Simulation summary

Task: estimate the MACE-MPA-0 (machine-learned potential) result for Zr4Pd3PtGe4 (No. 6).
Answer: mean atomic volume 17 A^3/atom

Task: estimate the SevenNet-0 (machine-learned potential) result for SrNiSi (No. 198).
Answer: mean atomic volume 21 A^3/atom

Q: What does r2SCAN+D3(BJ) give for ScCl3 (No. 148)?
A: The mean atomic volume is 26 A^3/atom.
When it is measured, the volume is 26.11 Å³/atom (293 K, diffraction).

Task: estimate the PET-OMat-S (machine-learned potential) result for Sr4Zn (No. 139).
Answer: mean atomic volume 44 A^3/atom

Task: estimate the r2SCAN meta-GGA result for Na3AuO2 (No. 136).
Answer: mean atomic volume 18 A^3/atom
In experiments on it, the volume is 17.97 Å³/atom (diffraction).

Task: estimate the r2SCAN meta-GGA result for Tl3SeF (P21/m).
Answer: mean atomic volume 29 A^3/atom

Q: What does DFT (PBEsol) give for AlSiP3 (No. 62)?
A: The mean atomic volume is 17 A^3/atom.
Experiment gives it a volume of 17.61 Å³/atom (diffraction).

Q: What does r2SCAN meta-GGA give for Cd5SSe4 (Immm)?
A: The mean atomic volume is 22 A^3/atom.

Q: What does MACE-MPA-0 (machine-learned potential) give for Sc4ZrTaCo6 (I4/mmm)?
A: The mean atomic volume is 15 A^3/atom.

Task: estimate the MACE-MPA-0 (machine-learned potential) result for HfO2 (Pbcn).
Answer: mean atomic volume 12 A^3/atom
Experimentally, HfO2 (P21/c) has a volume of 11.53 Å³/atom (diffraction).

Q: What does vdW-DF2 give for SrMoF6 (No. 5)?
A: The mean atomic volume is 18 A^3/atom.

Task: estimate the HSE06 hybrid DFT result for CaTlInPbBr6 (No. 146).
Answer: mean atomic volume 38 A^3/atom

Task: estimate the HSE06 hybrid DFT result for ordered Cd0.2Zn0.8Te (No. 82).
Answer: mean atomic volume 30 A^3/atom

Task: estimate the PET-MAD-S 1.6 (machine-learned potential) result for Ge5SnSiC (No. 8).
Answer: mean atomic volume 21 A^3/atom

Task: estimate the r2SCAN meta-GGA result for NbCoB2 (No. 62).
Answer: mean atomic volume 9 A^3/atom
Experiment gives it a volume of 9.72 Å³/atom (diffraction).

Task: estimate the DFT (PBEsol) result for AlB3N4 (No. 160).
Answer: mean atomic volume 7 A^3/atom